Computed values

L10 TiIr (ε_[110] = -1.6%, uniaxial) was studied in r2SCAN+rVV10, where its volume equals 14.8 Å³ per atom. In the lab, unstrained TiIr (P4/mmm) shows a volume of 14.74 Å³/atom (diffraction).
ZrNb5C4 (space group P3m1) was studied in MS1, where its volume equals 13.7 Å³ per atom.
Within r2SCAN+D3(BJ), MgCu2F12 (space group P-4m2) (at 1 GPa) is found to have a volume of 12.3 Å³ per atom.
Y4Hf2As5P (space group Cm) (+2.4% uniaxial strain along [010]) was studied in MACE-MPA-0 (machine-learned potential), where its volume equals 22.7 Å³ per atom.
orthorhombic YAuOS (space group Cmme) was studied in OFR2, where its volume equals 17.2 Å³ per atom.
tetragonal ordered Sc2Al0.5In0.5Si2 (space group P4/m) was studied in mBEEF, where its volume equals 17.9 Å³ per atom.
tetragonal Au4CuAg4 (space group I-42m) was studied in PBEsol, where its volume equals 17.3 Å³ per atom.
Within HSE06+D3, monoclinic ordered Al0.25In0.75Se (space group Cm) (P1-ordered, unlike-pair fraction 0%) is found to have a volume of 28.9 Å³ per atom.
Within PBEsol, orthorhombic Hf3Co2Ni2Si5 (space group Pmm2) (at a pressure of 12 GPa) is found to have a volume of 14.1 Å³ per atom.
trigonal Au2Al3 (space group P-3m1) was studied in r2SCAN+D3(BJ)+SOC, where its volume equals 17.3 Å³ per atom.
hexagonal Sn2GePb (space group P-6m2) was studied in PET-OMAD-S (machine-learned potential), where its volume equals 33.1 Å³ per atom.
ilmenite nickel titanium oxide (space group R-3) (ε_[0001] = -2%, uniaxial) was studied in MACE-MPA-0 (machine-learned potential), where its volume equals 10.3 Å³ per atom. Experiment gives unstrained NiTiO3 (R-3) a volume of 10.11 Å³/atom (diffraction).
RuSiO4 (space group Cmmm) was studied in r2SCAN, where its volume equals 9.1 Å³ per atom.
Within PBEsol, CmS2 (space group P21/m) (-1.6% uniaxial strain along [001]) is found to have a volume of 19.4 Å³ per atom.
Within EAM (force field), TiPdPt6 (space group C2/m) is found to have a volume of 15.2 Å³ per atom.
Within MACE-MPA-0 (machine-learned potential), orthorhombic Ba2SrTi3O9 (space group Amm2) ((010) plane strained biaxially by -1.5%) is found to have a volume of 12.8 Å³ per atom.
Within r2SCAN, tetragonal ordered Mg1.5Hg0.5Ag (space group P4/mmm) is found to have a volume of 18.7 Å³ per atom.
Within HSE06, orthorhombic WPtGe (space group Pnma) is found to have a volume of 15.1 Å³ per atom.
Within PET-OMAD-S (machine-learned potential), rhombohedral CdGa4P4Se (space group R3m) is found to have a volume of 21.4 Å³ per atom.
MnRhCoSi (space group F-43m) (-3% biaxial strain in the (001) plane) was studied in MACE-MPA-0 (machine-learned potential), where its volume equals 12.2 Å³ per atom.
Within r2SCAN, SrCaY4O8 (space group Amm2) (+1.2% biaxial strain in the (001) plane) is found to have a volume of 14.7 Å³ per atom.
B4N2PBi (space group Cm) was studied in r2SCAN, where its volume equals 13.4 Å³ per atom.
monoclinic Sc2Pd4ZnIn (space group C2/m) (C2/m-type ordering) was studied in PBEsol, where its volume equals 16.3 Å³ per atom.
Within r2SCAN, quaternary Heusler MnRhCoSn (space group F-43m) is found to have a volume of 14.5 Å³ per atom.